First-principles data

formula  symmetry  system  functional  remark  result  measured
perovskite barium metastannate  -  [110] axis strained uniaxially by -1.5%  PET-OMat-S (machine-learned potential)  -  lowest zone-center optical phonon frequency (negative if imaginary) 115.4 cm^-1  -
Cu-Zr compound CuZr  Cm, #8  -0.5% equibiaxial strain in (001)  r²SCAN  -  unit-cell parameter a 6.533 angstrom; unit cell dimension b 8.191 angstrom; c-axis lattice parameter 5.311 angstrom; theoretical density 7.429 g/cc; mean NN distance 2.625 angstrom; shortest Zr–neighbor distance in the first coordination shell 2.675 angstrom  unstrained CuZr (amorphous, metallic glass): density = 7.33 g/cm³
PbSi5  C2/m  +1% biaxial strain in the (010) plane  PBEsol  -  longest Pb bond length in the first coordination shell 2.664 angstrom; lattice strain Δd/d<sub>0</sub> of the (010) planes -0.605 %  -
indium gallium aluminum nitride (In<sub>3</sub>Ga<sub>2</sub>AlN<sub>6</sub>)  Cm, #8  -  PBE  -  theoretical VBM–CBM gap 0.56 eV  -
potassium vanadium niobium oxide (K<sub>2</sub>VNbO<sub>6</sub>)  Fm-3m, #225  -  B3LYP  -  theoretical VBM–CBM gap 2.09 eV  -
indium gallium aluminum nitride (InGaAlN<sub>3</sub>)  P6<sub>3</sub>mc, #186  -  PET-OMat-S (machine-learned potential)  -  incompressibility 153 GPa  -
barium vanadium ruthenium oxide (Ba<sub>4</sub>VRuO<sub>8</sub>)  P4/mmm, #123  -  PBE+U  -  theoretical E<sub>CBM</sub> − E<sub>VBM</sub> over the mesh k-points only (may exceed the true E<sub>g</sub>, taken as 0 if below 0.1 eV) 0.00 eV  -
SnSSe  -  nanosheet  HSE06  -  CBM depth below vacuum 4.91 eV  -
HfSi<sub>3</sub>O<sub>8</sub>  Immm, #71  constrained to the GeSi<sub>3</sub>O<sub>8</sub> lattice  PBE0@PBE  -  theoretical VBM–CBM gap 6.63 eV  -
Na2HfMoO6  R3  -  PET-OMat-S (machine-learned potential)  -  atomic volume 12.2 Å³ per atom  -
tellurium(VI) oxide  R-3c, #167  -4.5% biaxial (0001) strain at constant perpendicular cell length  PBEsol  -  static dielectric constant ε<sub>0</sub> 13.7  -
Sb<sub>4</sub>S<sub>3</sub>Se<sub>3</sub>  -  nanosheet  LDA  doubtful  E<sub>vac</sub> − E<sub>VBM</sub> 5.58 eV  -
dibarium stannate  I4/mmm, #139  constrained to the Ba<sub>2</sub>PbO<sub>4</sub> lattice  PBEsol  -  lowest zone-center optical phonon frequency (negative if imaginary) 68.93 cm^-1; relative permittivity ε<sub>r</sub> (electronic contribution, averaged over directions) 4.428; static refractive index n(0) averaged over directions 2.104; birefringence Δn (n<sub>e</sub> − n<sub>o</sub>) 0.012  -
NiCuIn3  P3m1  -0.5% uniaxial strain along [1-100]  PBEsol  -  atomic volume 17.9 Å³ per atom  -
ScCu2  I4/mmm  -  PBE  -  lowest zone-center optical phonon frequency (negative if imaginary) 150.7 cm^-1  -
potassium tetrafluoroargentate(II)  Cmmm, #65  -  PBE  -  unit-cell parameter a 6.331 angstrom; unit cell dimension b 11.42 angstrom; c-axis lattice parameter 3.822 angstrom; theoretical density 3.149 g/cc; mean NN distance 2.310 angstrom; minimum nearest-neighbour distance for Ag 2.076 angstrom  -
tantalum vanadium carbide (TaVC<sub>2</sub>)  R-3m, #166  -  PET-OMat-S (machine-learned potential)  without LO-TO splitting  top zone-centre optical mode 678 cm^-1  -
VWSSe3  P3m1  -  PBEsol  -  average DOS within approximately ±0.2 eV of the Fermi level 0.354 states/eV per atom; DOS spin polarization near E<sub>F</sub> -40.73 %; largest on-site spin moment 0.685 μ_B  -
Ni-Pd compound Ni<sub>3</sub>Pd  Pmmn, #59  -  MEAM (force field)  -  atomic volume 12.1 Å³ per atom  -
barium calcium zirconium oxide (BaCaZr<sub>2</sub>O<sub>6</sub>)  P4/mmm, #123  constrained to the BaSrZr<sub>2</sub>O<sub>6</sub> lattice  HSE06@PBE  -  theoretical VBM–CBM gap 5.10 eV  -
scandium indium nitride (Sc<sub>3</sub>InN<sub>4</sub>)  P-43m, #215  -1% equibiaxial strain in (111)  rev-vdW-DF2  -  electron effective mass 0.32 m₀  -
Sc-Al compound ScAl<sub>2</sub>  Fd-3m, #227  constrained to the YAl<sub>2</sub> lattice  revPBE  -  average DOS within approximately ±0.2 eV of the Fermi level 0.641 states/eV per atom  -
BaMn2As2  I4/mmm  +3% biaxial strain in the (110) plane, other dimensions held  PBEsol  -  mean NN distance 2.669 angstrom; shortest As–neighbor distance in the first coordination shell 2.479 angstrom; longest As bond length in the first coordination shell 2.479 angstrom  -
Cd2HgTe3  I-4m2  -0.8% biaxial strain in the (001) plane  PET-OMAD-S (machine-learned potential)  without LO-TO splitting  top zone-centre optical mode 149 cm^-1  -
HfTi2VO8  P2  -2% uniaxial strain along [010]  PBE  -  theoretical VBM–CBM gap 0.00 eV  -
silicon(IV) oxide  C222<sub>1</sub>, #20  -  non-SCC DFTB (tight binding)  -  atomic volume 13.9 Å³ per atom  volume = 15.08 Å³/atom (diffraction)
lanthanum scandium aluminum oxide (La<sub>2</sub>ScAlO<sub>6</sub>)  I4/m, #87  -  RPBE  -  theoretical VBM–CBM gap 3.64 eV  -
hcp lanthanum metal  P6<sub>3</sub>/mmc, #194  [11-20] axis strained uniaxially by -1.2%  BLYP  -  average DOS within approximately ±0.2 eV of the Fermi level 2.255 states/eV per atom; average band velocity magnitude at E<sub>F</sub> 2.975 10⁵ m/s; strain-induced change in total energy 0.505 meV atom⁻¹; σ (uniaxial, tension positive) -0.391 GPa  -
barium carbonate  R32, #155  -  PBE0  -  theoretical VBM–CBM gap 6.90 eV  -
BaPbSn2O6  Amm2  -0.5% biaxial strain in the (001) plane  PET-OMAD-S+D3(BJ) (machine-learned potential)  without LO-TO splitting  top zone-centre optical mode 722 cm^-1  -
Sr2ScMnO5F  Pmmm  -  PBEsol  not the ground state  atomic volume 12.2 Å³ per atom  -
Ge<sub>5</sub>SiN<sub>8</sub>  I-4, #82  -  LAK  -  electron effective mass 0.26 m₀  -